Calculated properties

Q: What does r2SCAN give for zinc-blende ZnSe (F-43m, #216) (at a pressure of 2 GPa) (remark: without LO-TO splitting)?
A: The ω_max(Γ) is 215 cm⁻¹.
Experiment gives ZnSe (zinc blende, F-43m) at ambient pressure a highest zone-centre phonon of 205 cm⁻¹ (powder, 300 K, Raman scattering).

Task: estimate the PBEsol result for Rh2Sn3Pb (Fmm2).
Answer: density of states within about 0.2 eV of the Fermi energy 0.414 states/eV per atom, Hill shear modulus 51.23 GPa, isotropic Young's modulus in the Voigt–Reuss–Hill (VRH) scheme 134.2 GPa, Poisson's ratio (Voigt–Reuss–Hill average) 0.310, longitudinal acoustic velocity (polycrystalline average) 4.172 km s⁻¹ and transverse sound velocity vt of the polycrystalline aggregate 2.190 km s⁻¹

Q: What does r2SCAN+D4 give for Cs2Cu2Cl2IBr (Amm2, #38)?
A: The direction-averaged optical dielectric constant is 3.560 and the directionally averaged long-wavelength refractive index is 1.887.

Task: estimate the HSE06 result for alpha-cristobalite silicon dioxide (+2% axial strain in the [001] direction).
Answer: theoretical lowest direct bandgap 7.358 eV, strain energy per atom 0.876 meV/atom and axial stress under uniaxial loading (tensile positive) 1.004 GPa
When unstrained SiO2 (P42/mnm) is measured, the optical gap is 8.75 eV (single crystal, 290 K, optical absorption threshold).

Task: estimate the PBEsol+D4 result for magnesium selenide (MgSe) (P42/mnm, #136) (remark: without LO-TO splitting).
Answer: ω_max(Γ) 313 cm⁻¹

Q: What does optB86b-vdW give for Ba4AsCl5 (Immm)?
A: The effective mass of electrons is 0.49 mₑ.

Task: estimate the r2SCAN+rVV10 result for Sn2PtS3Se3 (Cm, #8) ((001) plane strained biaxially by +1%).
Answer: frequency of the lowest Γ-point optical mode (negative values denote imaginary frequencies) 55.45 cm⁻¹

Task: estimate the r2SCAN result for LaY2In (P4/mmm, #123).
Answer: K0 38 GPa

Task: estimate the HSE06 result for Ti2NbSi2 (P4/mbm, #127).
Answer: density of states within about 0.2 eV of the Fermi energy 0.340 states/eV per atom, Hill shear modulus 114.5 GPa, isotropic Young's modulus in the Voigt–Reuss–Hill (VRH) scheme 282.0 GPa, elastic modulus C11 368.5 GPa, elastic modulus C12 98.82 GPa and elastic modulus C13 114.1 GPa

Q: What does HSE06 give for PbBi2SnO6 (R3, #146)?
A: The E_f is -1.2 eV per atom.

Q: What does r2SCAN give for CsAlSi (P-6m2, #187)?
A: The volume per atom is 33 Å³/atom.

Q: What does PBEsol give for GaBP2 (P3m1, #156) ((0001) plane strained biaxially by +3%)?
A: The theoretical band gap Eg is 0.2 eV.

Q: What does G0W0+BSE give for zinc-blende boron monophosphide?
A: The BSE refractive index at 589 nm is 3.135.
As measured, it has a refractive index of 3.

Q: What does BLYP give for Mg2PbGeP4 (I-4, #82) (with the lattice vectors of Mg2PbGeAs4) (remark: doubtful: the gap is so narrow that the bands may be crossed or inverted)?
A: The theoretical lowest direct bandgap is 0.100 eV.

Q: What does optB88-vdW give for β-CoGa?
A: The density of states within about 0.2 eV of the Fermi energy is 0.780 states/eV per atom and the average Fermi velocity is 2.497 10⁵ m/s.

Task: estimate the rev-vdW-DF2 result for Sr2GeO4 (Ama2).
Answer: theoretical lowest direct bandgap 3.313 eV

Q: What does AK13 give for NaInCl4 (I-4)?
A: The theoretical lowest direct bandgap is 5.208 eV.

Task: estimate the r2SCAN result for CdCuSb2 (Amm2, #38).
Answer: volume per atom 25 Å³/atom

Q: What does HSE06 give for Mo2NiRh (Cmmm, #65)?
A: The density of states within about 0.2 eV of the Fermi energy is 0.549 states/eV per atom and the average Fermi velocity is 5.157 10⁵ m/s.

Task: estimate the PET-OMat-S (machine-learned potential) result for CuRhPt4Al6 (I4/mmm, #139).
Answer: frequency of the lowest Γ-point optical mode (negative values denote imaginary frequencies) 41.69 cm⁻¹

Q: What does PBEsol give for GeV2C2Sn (P3m1, #156)?
A: The frequency of the lowest Γ-point optical mode (negative values denote imaginary frequencies) is 17.05 cm⁻¹.

Q: What does LDA give for ScRhAu2 (P4/mmm, #123) (+1.5% axial strain in the [110] direction)?
A: The volume per atom is 16 Å³/atom.

Task: estimate the PBEsol result for Ba4Zr3PbO12 (Im-3m, #229) (+1.6% axial strain in the [111] direction).
Answer: volume per atom 15 Å³/atom

Q: What does PBEsol give for Zr3ScIn2Al2 (I4mm, #107)?
A: The K0 is 99 GPa.

Task: estimate the PBEsol result for ordered Hf0.75Zr0.25N (P4/mmm, #123).
Answer: density of states within about 0.2 eV of the Fermi energy 0.296 states/eV per atom, Hill shear modulus 165.9 GPa, isotropic Young's modulus in the Voigt–Reuss–Hill (VRH) scheme 415.9 GPa, elastic modulus C11 493.4 GPa, elastic modulus C12 235.0 GPa and elastic modulus C13 115.7 GPa

Task: estimate the HSE06 result for β-tungstic oxide (Pbcn, #60) (at a pressure of 3 GPa) (remark: doubtful: two programs disagree under PBEsol).
Answer: theoretical lowest direct bandgap 2.882 eV
Measurements on WO3 (P21/c) at ambient pressure find a smallest direct gap of 3.5 eV (direct optical gap, photoelectrochemical).

Q: What does r2SCAN give for Mg2Y3Ag (P4/mmm, #123)?
A: The density of states within about 0.2 eV of the Fermi energy is 0.894 states/eV per atom, the intraband plasma frequency ωp (isotropic average) is 3.318 eV, the Drude ħω_p (ab-plane component) is 3.340 eV, the Drude ħω_p (c-axis component) is 3.274 eV, the orientationally averaged ρλ figure of merit is 15.84 10⁻¹⁶ Ω m² and the basal-plane ρλ is 15.58 10⁻¹⁶ Ω m².

Q: What does HSE06+D3(BJ) give for Cd2N2SeS5 (P1, #1)?
A: The volume per atom is 18 Å³/atom.

Q: What does GFN1-xTB (tight binding) give for Bi3GaSe6 (R3m, #160) (remark: without LO-TO splitting)?
A: The ω_max(Γ) is 239 cm⁻¹.

Task: estimate the r2SCAN result for MgSbS (Pmn21).
Answer: density 4.256 g/cm3, mean nearest-neighbour (NN) spacing 2.489 Å, lattice parameter a 3.539 Å, cell length b 5.805 Å, length of lattice vector c 6.766 Å and avg. NN distance at the Mg site (6 neighbors) 2.781 Å

Q: What does PET-OMat-S+D3(BJ) (machine-learned potential) give for Be2CdHgTe4 (I-4, #82)?
A: The volume per atom is 27 Å³/atom.

Task: estimate the LAK result for W2VS5Te (Cm, #8).
Answer: magnetization M 0.1 μ_B/atom